Cd2Zn2S3Se (No. 35) (+3.6% axial strain along [010] at fixed cross-section) was studied in r²SCAN, where its ε(0) equals 9.8.

InGa3AsSb3 (No. 160) was studied in DFT-LDA, where its near-Fermi-level density of states (DOS, window half-width ≈ 0.2 eV) equals 0.070 states/eV per atom.

TiAgCuSn (No. 216) was studied in DFT-LDA, where its volume equals 15.9 Å³ per atom.

Within r²SCAN+D3(BJ), InGaTe2S (No. 8) is found to have a ρ_calc of 5.428 g/cc, a mean NN distance of 2.538 Å, a lattice constant a of 21.03 Å, a b-axis lattice constant of 4.079 Å, a cell length c of 6.768 Å and a ∠(a, c) of the conventional cell of 96.11 deg.

Within rigid-ion Morse (force field), rutile tin dioxide (remark: without LO-TO splitting) is found to have a highest phonon wavenumber at q = 0 (without LO–TO splitting) of 857 cm-1. In the lab, it shows a highest zone-centre phonon of 779.5 cm⁻¹ (rutile, powder, 80 K, Raman spectroscopy).

Within HSE, CaAuAl (P-62m) is found to have an enthalpy of formation of -0.63 eV/atom.

ZnBiTe (No. 31) was studied in r²SCAN, where its enthalpy of formation equals -0.05 eV/atom.

Within GGA-PBEsol, Zn3Se2Te (C222) is found to have a bulk modulus of 66 GPa.

Al4Te2SeS (No. 160) was studied in HSE06+D3, where its calculated E_gap equals 1.84 eV.

Within r²SCAN, MgZn5S4Te2 (No. 8) (at the lattice parameters of CdZn5S4Te2) is found to have an ε(0) of 9.3.

Within PET-MAD-S 1.6 (machine-learned potential), Mg2LaHgP3 (No. 194) (remark: without LO-TO splitting) is found to have a highest phonon wavenumber at q = 0 (without LO–TO splitting) of 355 cm-1.

Within MACE-MPA-0 (machine-learned potential), CaBiAsO6 (No. 149) is found to have an enthalpy of formation of -1.71 eV/atom.

In2Ga4AlP7 (No. 44) (-2% axial strain in the [100] direction) was studied in HISS, where its calculated E_gap equals 2.31 eV.

CsZnInF6 (No. 149) was studied in GGA-PBEsol, where its Voigt–Reuss–Hill shear modulus equals 11.77 GPa, its E_VRH equals 31.41 GPa, its second-order elastic constant C11 equals 62.97 GPa, its second-order elastic constant C12 equals 36.07 GPa and its second-order elastic constant C13 equals 18.74 GPa.

SnSiO4 (I-4) (+4.5% biaxial strain in the (001) plane) was studied in r²SCAN, where its wavenumber of the lowest-lying optical phonon at the Brillouin zone centre (negative if imaginary) equals 117.5 cm-1.

CsScSe2 (No. 166) was studied in r²SCAN (remark: without LO-TO splitting), where its highest phonon wavenumber at q = 0 (without LO–TO splitting) equals 271 cm-1.

Within r²SCAN, CsNaPH (P3m1) (at 2 GPa) is found to have a ΔV/V of -9.812 %.

CaYPd4Mg2 (No. 187) was studied in SCAN (remark: doubtful: it includes the strain energy of another functional's geometry), where its enthalpy of formation equals -0.80 eV/atom.

Within HSE, Ca2InPN4 (No. 31) is found to have a calculated E_gap of 2.12 eV.

Within r²SCAN, CuCNS (P63mc) is found to have an enthalpy of formation of 0.10 eV/atom.

SrCaBr2 (No. 166) was studied in HSE, where its near-Fermi-level density of states (DOS, window half-width ≈ 0.2 eV) equals 0.398 states/eV per atom, its average electron speed at the Fermi level equals 3.673 10⁵ m/s, its Voigt–Reuss–Hill shear modulus equals 3.87 GPa, its E_VRH equals 9.80 GPa, its second-order elastic constant C11 equals 19.32 GPa and its second-order elastic constant C12 equals 6.40 GPa.

Ba2PtGa (No. 160) was studied in GGA-PBEsol, where its bulk modulus equals 18 GPa.

LiLaTe2 (No. 166) was studied in r²SCAN, where its lattice constant a equals 4.567 Å, its cell length c equals 21.33 Å, its ρ_calc equals 5.185 g/cc and its mean NN distance equals 3.158 Å.

Cd4HgS5 (No. 119) was studied in SevenNet-l3i5 (machine-learned potential), where its second-order elastic constant C44 equals 21.58 GPa, its Voigt-Reuss-Hill Poisson ratio ν_VRH equals 0.368, its isotropic aggregate VP equals 3.782 km s⁻¹, its transverse wave speed cT in a polycrystalline solid equals 1.729 km s⁻¹ and its elastic Debye temperature θD equals 194.8 K.